Cs2 Ge2 Te5(100) (space group C2/c)
functional: r2SCAN+rVV10
specific surface energy: 0.16 J/m^2

Br1 I1 K2 Na2 Sb2 Sn2 (space group R3m), temperature: 300
functional: r2SCAN+rVV10
r2SCAN Boltzmann-transport lattice thermal conductivity κ$_l$ along the best-conducting direction at 300 K: 1.20 W/mK
isotopically pure average lattice thermal conductivity at 300 K (r2SCAN, BTE): 1.02 W/mK
4-phonon to total scattering rate ratio for heat-carrying modes (phonon BTE, r2SCAN, 300 K): 17.4 %
κ-weighted median phonon MFP (r2SCAN, BTE, 300 K): 10.9 nm
κ$_L$ along a at 300 K (BTE, r2SCAN): 1.20 W/mK
b-axis lattice thermal conductivity at 300 K from the Boltzmann transport equation with r2SCAN: 1.20 W/mK

Al4 Ba1 O8 Pb1 (space group Ama2)
functional: a fit to the RPA's screening (on r2SCAN's bands)
inverse range of the dielectric screening: 1.31 Å⁻¹

Br3 F13 Sr2 (space group P$\bar{1}$), gap: own, wavelength: 589, thickness: 500
functional: an independent-particle absorption spectrum (r2SCAN, shifted to PBE0's gap)
computed blueshift of the optical absorption onset from the electronic band gap: 0.27 eV
refractive index at a wavelength of 589 nm: 1.51
birefringence Δn at 589 nm: 0.270

Hf1 S1 Se2 (space group P2$_1$/m)
functional: vdW-DF-cx
density: 7.06 g/cc
energy relative to the most stable decomposition products: -16 meV/atom

Sr$_2$RuC$_{18}$H$_{18}$Br$_4$Cl$_2$ (space group P$\bar{1}$)
functional: r2SCAN+rVV10
E$_f$: -0.43 eV atom⁻¹

B3 Ca1 Lu1 O7 (space group Cmm2)
functional: DFT (r2SCAN)
modulus of rigidity: 125 GPa
modulus of elasticity: 310 GPa

S7 Tm5 (space group C2/m)
functional: DFT (r2SCAN)
E$_f$: -2.38 eV atom⁻¹

Cu1 Li2 O4 P1 (space group Pmn2$_1$)
functional: r2SCAN+U
net magnetization: 0.00 Bohr magnetons per atom

Bi6 Mo2 O18 Te1 (space group Pc)
functional: DFT (r2SCAN)
computed E$_g$: 2.25 eV

Au1 Sb1 Te1 (space group C2/c), temperature: 600, bands: hse06, carriers: holes, doping: 19
functional: strained cells' stresses (r2SCAN+rVV10)
AMSET input longitudinal modulus: 72 GPa

brannerite-type MgV2O6 (space group C2/m)
functional: DFT (r2SCAN)
remark: without LO-TO splitting
highest Γ-point phonon frequency: 962 cm⁻¹
experiment: highest zone-centre phonon 922 cm⁻¹ (monoclinic brannerite-type, powder, 300 K, Raman)

Ge1 O6 Pb2 (space group P321)
functional: hybrid DFT (HSE06)
computed minimum direct band gap: 0.77 eV
computed band-gap energy (incl. SOC): 0.80 eV

Be1 Nb2 O4 (space group P6$_3$/mmc)
functional: DFT (r2SCAN)
density: 5.88 g/cc
energy relative to the most stable decomposition products: 121 meV/atom
cohesion energy: 6.58 eV atom⁻¹

La2 O11 Ti4 (space group P6$_3$)
functional: DFT (r2SCAN)
E$_f$: -3.47 eV atom⁻¹

Tc4C (space group R-3m), (01-12) surface
functional: DFT (r2SCAN)
specific surface energy: 2.83 J/m^2

Cu3 Ta1 Te4 (space group P$\bar{4}$3m), temperature: 900, bands: hse06, carriers: electrons, doping: 19
functional: AMSET without the carriers' screening of phonons (r2SCAN's bands fitted to HSE06's, with spin-orbit coupling)
electron mobility at 900 K (AMSET): 30 cm²/Vs
electron drift mobility along the second-best axis at T = 900 K from AMSET: 30 cm²/Vs
polar optical phonon (POP) fraction of intrinsic electron scattering at 900 K: 74 %
polar optical phonon scattering rate of electrons in the pure crystal at 900 K: 30.5 per ps
μ$_n$ from AMSET at 900 K and 10¹⁹ electrons/cm³: 19 cm²/Vs
electrical conductivity at an electron concentration of 10¹⁹ cm⁻³ and 900 K (AMSET): 31 S/cm

S1 Tl1(111) (space group Fm$\bar{3}$m)
functional: DFT-PBEsol
work function φ: 4.00 eV

Ba4 Mg1 Nb2 O12 Sn1 (space group R$\bar{3}$m)
functional: DFT (r2SCAN)
E$_f$: -3.03 eV atom⁻¹

In1 Na1 Sb4 (space group Pnma), temperature: 300
functional: Boltzmann equation in r2SCAN
r2SCAN BTE lattice thermal conductivity at 300 K, averaged over x, y and z: 0.62 W/mK
smallest eigenvalue of the κ$_L$ tensor at 300 K (r2SCAN-BTE): 0.30 W/mK
ratio of κ$_L$ in the most conductive direction to that in the least conductive at 300 K (Boltzmann transport, r²SCAN): 4.26
average phonon linewidth-to-frequency ratio at 300 K from the Boltzmann transport equation with r2SCAN: 5.98 %
off-diagonal share of the lattice thermal conductivity at 300 K from r2SCAN Boltzmann transport: 19.08 %

As2 Be1 Ni1 O7 (space group P1)
functional: r2SCAN+U
E$_f$: -1.58 eV atom⁻¹

Al3 Sb1 Te3(120) (space group Pmm2)
functional: r2SCAN+rVV10
specific surface energy: 0.54 J/m^2

Ag3 Al1 Lu2 Sc2 (space group P$\bar{4}$m2)
functional: DFT-PBEsol
density: 8.00 g/cc
energy relative to the most stable decomposition products: 30 meV/atom
density of states at the Fermi level: 0.67 per eV per atom

Al2 As1 Bi3 Ga1 In1 (space group Cm)
functional: DFT (r2SCAN)
B$_0$: 47 GPa

AlTi4Si2N8 (space group R-3m)
functional: r2SCAN, from the optical spectrum
free-carrier plasma energy: 3.41 eV

Be2 C1 Ga1 Ta3 (space group Fd$\bar{3}$m)
functional: DFT (r2SCAN)
net magnetization: 0.00 Bohr magnetons per atom

B6 Mo1 Re2 (space group R$\bar{3}$m)
functional: DFT (r2SCAN)
density: 10.82 g/cc
energy relative to the most stable decomposition products: 13 meV/atom
cohesion energy: 6.87 eV atom⁻¹
density of states at the Fermi level: 0.23 per eV per atom

Bi1 Ga1 K1 Sb3 (space group Pnma)
functional: r2SCAN+rVV10
density: 5.72 g/cc
cohesion energy: 2.76 eV atom⁻¹

Be1 P2 Sn1 (space group Pna2$_1$)
functional: HSE06 with spin-orbit coupling where it matters, at 300 K
n-type DOS effective mass m$_d$* at the HSE06 level: 0.82 m_e

Se1 Si2 Te5 Tl4 (space group P$\bar{1}$)
functional: hybrid DFT (HSE06)
computed minimum direct band gap: 1.05 eV

Al2 Au3 Cu1 Ga2 Te8 (space group P2)
functional: derived from AMSET without the carriers' screening of phonons (r2SCAN's bands fitted to HSE06's, with spin-orbit coupling), and from the phonons' Boltzmann equation (r2SCAN)
dimensionless figure of merit at 900 K, optimized over hole concentration, with the phonon thermal conductivity scaled from 300 K: 4.40

SrNbO3 (space group Imma)
functional: DFT (r2SCAN)
E$_f$: -3.09 eV atom⁻¹